Simulation summary

r²SCAN gives NiCu2 (P-3m1) a basal-plane resistivity due to electron-phonon scattering at room temperature of 3.104 μΩ-cm, an e-ph resistivity at room temperature (I ∥ c) of 3.038 μΩ-cm, an electron-phonon coupling parameter of 0.115 and an electronic mean free path at room temperature of 28.04 nm.

SevenNet-0 (machine-learned potential) predicts that WZnSrBaO6 (F-43m) (remark: without LO-TO splitting) has an ω_max(Γ) of 793 cm^-1.

r²SCAN gives Na3AuO (Pm-3m) (+3% biaxial strain in the (001) plane, other dimensions held) an average nearest-neighbour interatomic distance of 2.492 Å, a shortest O nearest-neighbour distance of 2.267 Å and a maximum distance from O to its first-shell neighbors of 2.335 Å.

r²SCAN gives VCa2O4 (I4/mmm) an average DOS within approximately ±0.2 eV of the Fermi level of 0.271 states/eV per atom, a spin polarization near the Fermi level of 93.04 % and a maximum spin magnetic moment on a single atom of 0.815 Bohr magnetons.

LDA predicts that Zr2HfSiC4 (P3m1) (+0.75% biaxial strain in the (11-20) plane) has a calculated smallest direct gap of 0.884 eV.

PBE0@PBE predicts that AlGaN2 (P3m1) has a calculated smallest direct gap of 4.893 eV.

GGA-PBEsol gives beta-cristobalite-type GeO2 (I-42d) a mean atomic volume of 16.1 Å^3/atom. Experiment gives GeO2 (P42/mnm) a volume of 9.20 Å³/atom (diffraction).

r²SCAN gives KCsH2S2 (Pm) (+2% biaxial strain in the (100) plane) (remark: without LO-TO splitting) an ω_max(Γ) of 2652 cm^-1.

PET-OMat-S (machine-learned potential) predicts that AlPt6Ta (P4/mmm) has a C44 of 109.9 GPa, a Poisson's ratio (Voigt–Reuss–Hill average) of 0.328, an isotropic aggregate V_P of 4.405 km s⁻¹, a polycrystalline shear wave velocity of 2.231 km s⁻¹ and a θ_D from elastic constants of 298.3 K.

GGA-PBEsol gives W5Ta3 (Im-3m) a Poisson's ratio (Voigt–Reuss–Hill average) of 0.317, an isotropic aggregate V_P of 4.843 km s⁻¹, a polycrystalline shear wave velocity of 2.506 km s⁻¹ and a θ_D from elastic constants of 329.6 K.

BEEF-vdW gives HfSc2O (Cmmm) an average DOS within approximately ±0.2 eV of the Fermi level of 0.862 states/eV per atom and a ⟨v_F⟩ of 2.979 10⁵ m/s.

AM05 gives Al2SrO4 (P21/m) (remark: doubtful) a reciprocal of the direction-averaged inverse hole effective mass of 1.028 m0.

r²SCAN gives Pb3BaO4 (I4mm) (-0.75% uniaxial strain along [100]) a lowest Γ-point phonon frequency excluding acoustic modes (imaginary reported as negative) of 58.84 cm^-1, an average ε_∞ of 5.319 and a static refractive index n(0) averaged over directions of 2.306.

r2SCAN+D3(BJ) predicts that P2Se (P21/m) (+1.5% biaxial strain in the (001) plane) has a mean atomic volume of 21.5 Å^3/atom.

GGA-PBEsol predicts that CdPt2Mg (I4/mmm) (remark: without LO-TO splitting) has an ω_max(Γ) of 277 cm^-1.

HSE06 predicts that Sc2GeS (R-3m) has a C13 of 55.70 GPa, a C33 of 152.3 GPa, a C44 of 70.18 GPa, a Poisson's ratio (Voigt–Reuss–Hill average) of 0.245, an isotropic aggregate V_P of 6.061 km s⁻¹ and a polycrystalline shear wave velocity of 3.523 km s⁻¹.